First-principles data

[PBE+D3(BJ)] silver aluminum telluride (space group Amm2), at 2 GPa: V/N = 24.8 Å³/atom; vs experimental value: AgAlTe2 (I-42d) at ambient pressure: volume 29.31 Å³/atom (diffraction)